{"formula": "zincblende CdTe", "case": "(110)-oriented surface, 4.7 Å film", "xc": "PBE", "computed band gap [eV]": 1.94, "experimental value": "bulk CdTe (F-43m): band gap = 1.5 eV (bulk)"}
{"formula": "CaNiZnP2", "sg": "I-4m2", "case": "(100)-oriented surface, 5.8 Å film", "xc": "PBEsol", "γ_surf [J m⁻²]": 0.98}
{"formula": "diamond cubic Si", "sg": "Fd-3m", "case": "(111) surface, 18.8 Å film, hydrogen-capped", "xc": "PBE", "computed direct band gap [eV]": 1.623, "experimental value": "Si (Fd-3m): smallest direct gap = 3.35 eV (298 K, unstrained, E0' transition at zone centre)"}
{"formula": "FePd", "sg": "R-3m", "case": "(11-20)-oriented surface, 8.0 Å film", "xc": "PBEsol", "D(E) averaged from about 0.2 eV below to about 0.2 eV above EF [states/eV per atom]": 0.844, "spin polarization around the Fermi energy [%]": -67.04, "maximum spin magnetic moment on a single atom [μ_B]": 3.020}
{"formula": "PtAuSn3Ge5", "sg": "P1", "xc": "PBEsol", "D(E) averaged from about 0.4 eV below to about 0.4 eV above EF [states/eV per atom]": 0.376, "ΔH_mix relative to PtAuSn8 (C222) and PtAuGe8 (C222) [meV/atom]": 8.233}
{"formula": "ordered Hf0.5Zr0.5O2", "sg": "Pc", "xc": "PBE", "computed largest spacing between adjacent energy levels near the Fermi level [eV]": 3.828, "computed E_LUMO − E_HOMO [eV]": 3.828}
{"formula": "hcp Co", "sg": "P63/mmc", "xc": "MACE-MPA-0 (machine-learned potential)", "atomic volume [Å^3/atom]": 10.9, "experimental value": "volume = 11.07 Å³/atom (diffraction)"}
{"formula": "NbWO4", "sg": "Cm", "case": "2D sheet, 1 layer", "xc": "PBE+D3(BJ)", "energy of cleavage [J m⁻²]": 0.47}